DFT results

compound & space group & expt. & theory & volume [Å³/atom] \\
\hline
CrN (chromium nitride) & No. 187 & CrN (Fm-3m): volume 8.92 Å³/atom (diffraction) & MACE-MPA-0 (machine-learned potential) & 8.0 \\
Al$_{6}$P$_{3}$AsSb$_{2}$ & No. 156 & - & r2SCAN meta-GGA & 23.7 \\